Formula & Symmetry & System & experiment & Functional & Result \\
\hline
Ni3Sn-type InTi$_3$ & - & - & - & mBEEF & E$_f$ -0.19 eV atom⁻¹ \\
2H-tin disulfide & - & +1.6% uniaxial strain along [11-20] & - & rev-vdW-DF2 & average volume per atom 23.1 Å³ per atom \\
Zr8Sn3Ge & P422 & - & - & r²SCAN & E$_f$ -0.58 eV atom⁻¹ \\
Cd$_2$S$_3$SeZn$_2$ & Amm2 & - & - & DD-PBE0 & computed bandgap 2.24 eV \\
HfO$_8$Sn$_2$Zr & Immm & - & - & DD-RSH-CAM & computed bandgap 5.40 eV \\
Cs3KH4 & Pm-3m & - & - & r2SCAN+D3(BJ) & average volume per atom 29.8 Å³ per atom \\
diniobium carbide & P-31m & on the lattice of W2C & unstrained Nb2C (hcp, P63/mmc): resistivity 65 μΩ cm (298 K) & PBEsol & 300 K lattice-scattering resistivity in the basal plane 30.05 micro-ohm cm; phonon contribution to the c-axis resistivity at 300 K 23.57 micro-ohm cm; electron-phonon coupling parameter 0.280; electronic mean free path ℓ at 300 K 7.416 nm \\
As$_2$Ca$_3$P & P-62m & -1.5% uniaxial strain along [0001] & - & PBEsol & DOS near E$_F$ (about ±0.4 eV) 0.104 states/eV per atom; ΔE vs. the undeformed cell 1.579 meV atom⁻¹; applied uniaxial stress (σ > 0 for tension) -1.374 GPa \\
PdTa & P4/nmm & -3% biaxial strain in the (001) plane & - & HSE06 & average volume per atom 16.0 Å³ per atom \\
HgInPTe & R3m & -1.5% biaxial strain in the (10-10) plane & - & PBEsol & DOS near E$_F$ (about ±0.2 eV) 0.033 states/eV per atom; ΔE vs. the undeformed cell 3.790 meV atom⁻¹; direction-averaged in-plane stress σ$_{ip}$ (positive for tension) -1.370 GPa \\
SiC & Imm2 & at 15 GPa & SiC (27-layer polytype, R3m) at ambient pressure: volume 10.34 Å³/atom (diffraction) & vdW-DF2 & average volume per atom 10.9 Å³ per atom \\
Ga$_2$Ni$_2$Sn & P-3m1 & -4.5% biaxial strain in the (0001) plane & - & r2SCAN-L & average volume per atom 14.7 Å³ per atom \\